Formula, Space group, Case, Method, Result, experimental value
rhombohedral RbAsCl6, R-3m, -, DFT-HSE06, calculated Eg^dir 1.67 eV, -
NbTeBr3, P2/c, -, DFT-HSE06, calculated Eg^dir 1.70 eV, -
thortveitite-type cobalt pyroarsenate, -, -, DFT-r2SCAN, calculated Eg^dir 1.75 eV, -
monoclinic CsRbBi2O4, C2, -, DFT-HSE06, calculated Eg^dir 3.26 eV, -
K2Al2As2O7, Cm, -, DFT-HSE06, calculated Eg^dir 4.99 eV, -
Li2CoH7, Imm2, -, DFT-HSE06, calculated Eg^dir 4.95 eV, -
tetragonal Tl4BaSCl4, I4/m, -, DFT-HSE06, calculated Eg^dir 3.31 eV, -
tetragonal barium calcium tungstate (Ba2CaWO6), I4/m, -, r2SCANh, calculated Eg^dir 4.20 eV; calculated band gap with SOC 4.16 eV; density 6.70 g/cc; formation energy ΔEcp relative to the most competing phases -70 meV/atom, "band gap = 3.6 eV (powder, diffuse reflectance)"
GeBrCl, Pmn21, -, DFT-HSE06, calculated Eg^dir 2.73 eV, -
cubic Na6BiH2Br, Fm-3m, -, r2SCAN+rVV10, calculated Eg^dir 1.75 eV, -
orthorhombic Ge2SiO6, Pmc2_1, -, DFT-HSE06, calculated Eg^dir 4.51 eV, -
orthorhombic V2O3F, Cmcm, -, r2SCAN+U+rVV10, calculated Eg^dir 0.65 eV, -
MgSnN2, R-3m, -, DFT-PBE, calculated Eg^dir 1.85 eV, "MgSnN2 (alloy, Fm-3m): band gap = 2.3 eV"
tetragonal rubidium monoxide (Rb2O), P4/nmm, -, DFT-HSE06, calculated Eg^dir 2.78 eV, -
BaZnBr4, I-42m, -, r2SCAN+rVV10, calculated Eg^dir 4.63 eV, -
Al3RhO6, R3, -, DFT-HSE06, calculated Eg^dir 4.47 eV, -
Th3Pt3As4, I-43d, -, DFT-HSE06, calculated Eg^dir 1.57 eV, -
triclinic TaTe2Br6, P-1, -, DFT-HSE06, calculated Eg^dir 1.35 eV, -
monoclinic CuB2PS6, C2, -, HSEsol, calculated Eg^dir 2.77 eV; density 3.17 g/cc, -
orthorhombic LiBe2O2F, Cmc2_1, -, DFT-HSE06, calculated Eg^dir 8.50 eV; density 2.67 g/cc; formation energy ΔEcp relative to the most competing phases 89 meV/atom, -
orthorhombic K2Ag2GeS4, I222, -, DFT-HSE06, calculated Eg^dir 2.81 eV; density 3.52 g/cc; formation energy ΔEcp relative to the most competing phases 61 meV/atom, -
rhombohedral V4Ir4Be2Ge3, R3m, spin-paired calculation, DFT-r2SCAN, calculated Eg^dir 0.44 eV, -
Na4VO4, P-1, -, DFT-r2SCAN, calculated Eg^dir 0.65 eV, -
rock-salt CoO, Fm-3m, -, DFT-HSE06, calculated Eg^dir 4.22 eV, -